Simulation summary

With r2SCAN, we obtain for a neutral Br vacancy (VBr) (site 1 of 2) in CsSnFBr₂ (P-1) (30-atom cell, μ_i = μ_i(pure element)) a defect formation energy of 3.09 eV.
With SG4, we obtain for a neutral As vacancy (VAs) (next to 3 Ni) in Sr₂NiCuAs₂ (strontium nickel copper arsenide) (P-6m2) (24 atoms per supercell) (remark: doubtful) a density of states within about 0.4 eV of the Fermi level of 0.456 states/eV per atom.
With HSEsol, we obtain for the Ti-In compound Ti₂In₅ (P4/mbm) a density of states within about 0.4 eV of the Fermi level of 0.498 states/eV per atom.
With r2SCAN, we obtain for a neutral Mo-on-Ta antisite in TaMoCo4Pt2 (Amm2) (32-atom cell) a mean outward shift of the defect site's first shell of neighbours of -0.019 Å and a largest shift of a host atom of 0.027 Å.
With optPBE-vdW, we obtain for a (110)-oriented surface of Mn-Ag-Zn compound MnAgZn (P4/nmm) (3.9 Å thin film) a work function of 4.60 eV.
With PBEsol, we obtain for a (11-20) thin film of Sr-Al compound SrAl (t ≈ 9 Å, outermost Al atoms replaced with In) a mean distance to the nearest neighbour of 2.995 Å, a height between the outermost atoms of 7.254 Å and a distance from a replaced site to the nearest atom of the rest of the film of 2.787 Å.
With PBEsol, we obtain for the Pd-Fe compound PdFe₆ (C2/m) a net moment of 2.25 μB/atom.
Calculations on a neutral Ge vacancy (VGe) (site 6 of 7) in Ge₁₃C (I-4m2) (28 atoms per supercell) with PBEsol yield a density of states within about 0.4 eV of the Fermi level of 0.234 states/eV per atom.
With r2SCAN, we obtain for a neutral Pt vacancy (VPt) (site 3 of 3) in Co-Pt compound Co₃Pt₅ (Cmmm) (32 atoms per supercell) a largest spin moment on one atom of 2.294 μB.
With PET-MAD-S 1.6+D3(BJ) (machine-learned potential), we obtain for SrCaIn₂Al₂Te₅Se₃ (P1) a shear modulus (Hill average) of 15.60 GPa, a Young's modulus (Hill average) of 39.42 GPa, a highest zone-centre vibration of the computed cell of 362.9 cm⁻¹, an energy of mixing from SrCaIn2Al2Te8 and SrCaIn2Al2Se8 in the P422 structure of 18.05 meV/atom, a Poisson's ratio (Hill average) of 0.263 and a longitudinal speed of sound in a polycrystal of 3.160 km/s.
With r²SCAN+SOC, we obtain for a sheet of Mo3S5Te (Cm) (2 layers) (remark: doubtful) an electron affinity of 3.70 eV.
With MACE-MPA-0+D3(BJ) (machine-learned potential), we obtain for a Sc-on-Ba substitution (ScBa) in cubic BaZrO₃ (1 of 8 replaced) a substitution energy of 0.89 eV.
With HSE06+D3(BJ), we obtain for a two-dimensional crystal of Hf₃Se₂ (hafnium selenide) (I4/mmm) (3 layers thick) (remark: doubtful) a work function of 3.88 eV.
Calculations on Nb2VMoCr8 (P-4m2) with PBEsol yield a density of states within about 0.4 eV of the Fermi level of 1.249 states/eV per atom and an energy of mixing from NbVCr4 and NbMoCr4 in the F-43m structure of 0.394 meV/atom.
With r2SCAN, we obtain for LiAgMoO₄ (lithium silver molybdenum oxide) (I-4) a mean electron mass of 0.94 m_e.
Calculations on the (11-20) surface of GaAl4P2As3 (R3m) (4.0 Å film) with rMGGAC yield an electron affinity of 3.46 eV.
Calculations on an As-on-S substitution (AsS) (site 5 of 6) in W₂MoS₆ (tungsten molybdenum sulfide) (P1) (1 of 24 replaced) with MACE-MPA-0 (machine-learned potential) (remark: doubtful: it includes the strain energy of another functional's geometry) yield a substitution energy of 1.79 eV.
Calculations on a (100)-oriented Cd₅S₄Te surface (I-4m2) (8.5 Å thin film) with HSE06 yield a surface energy of 0.33 J/m2.
Calculations on a neutral Al vacancy (VAl) (next to 4 As) in Al₅As₃Se₃ (Pm) (33 atoms per supercell) with rMS-RPBEl (remark: doubtful: the moment doesn't fit the electron count, so bands are partly filled on this k-mesh) yield a net spin moment of the cell of 2.666 μB and a largest spin moment on one atom of 0.254 μB.
Calculations on a (110)-oriented surface of Hf-In compound Hf₅In₃ (P4/mmm) (4.3 Å thin film) with MACE-MPA-0 (machine-learned potential) yield a surface energy of 1.33 J/m2.
With PET-OMat-S (machine-learned potential), we obtain for the Sr-Ru-Ir-Ga compound SrRuIrGa₂ (I-4m2) (remark: without LO-TO splitting) a top optical phonon of 240 cm-1.
With PBEsol, we obtain for a (001)-oriented PdAsS surface (P2₁3) (11.8 Å thin film) (remark: doubtful: the gap is so narrow that the bands may be crossed or inverted) a computed smallest direct gap of 0.229 eV.
Calculations on Nb substituting for Ti in TiMnFe4 (F-43m) (1 in 4) with r2SCAN (remark: doubtful) yield a lattice constant a of 6.780 Å, a mean distance from the doped site to its 16 nearest neighbours of 2.849 Å and a change in volume per atom of 0.769 %.
Calculations on the Ni-In compound Ni₂In₃ (P-3m1) with r2SCAN yield a lattice constant a of 4.375 Å and a lattice constant c of 5.306 Å. Experiment gives it a = 4.39, c = 5.3 Å (δ', D5_13).
Calculations on a Zn-on-Ag substitution (ZnAg) (site 1 of 2) in Ba-Ag compound Ba₂Ag (P31m) (1 of 9 replaced) with r2SCAN yield a substitution energy of 0.14 eV.
With r²SCAN+rVV10, we obtain for a (010)-oriented surface of Ba₂SnGe (barium tin germanide) (Amm2) (10.3 Å thin film) (remark: doubtful: it includes the strain energy of another functional's geometry) a surface energy of 0.87 J/m2.
Calculations on a Si-on-As substitution (SiAs) in In₂AlN₂As (P3m1) (1 of 4 replaced) with r²SCAN+SOC yield a density of states within about 0.4 eV of the Fermi level of 0.110 states/eV per atom.
With PBEsol, we obtain for ScRhPtSn (I-4m2) (remark: without LO-TO splitting) a top optical phonon of 271 cm-1.
Calculations on a (100)-oriented surface of Mn-Pd-Ni-Ga compound MnPdNiGa (I-4m2) (9.5 Å thin film) with HSE06 (remark: doubtful: it includes the strain energy of another functional's geometry) yield a surface energy of 1.51 J/m2.
Calculations on a Ru-on-Co substitution (RuCo) (next to 4 Co, 2 Ir and 6 Ni) in Ir-Co-Ni compound IrCo₆Ni₅ (Cmmm) (1 of 18 replaced) with r2SCAN yield a substitution energy of 0.50 eV.
With PBEsol, we obtain for an Al-on-Si substitution (AlSi) in Mg₂Si (magnesium silicide) (Pnma) (1 of 16 replaced) a substitution energy of 0.90 eV.
Calculations on BaSe₃ (barium selenide) (Cmcm) with HSE06 yield a computed band gap of 1.16 eV. In experiments on BaSe3 (P-421m), the band gap is 1.6 eV (powder, optical absorption edge).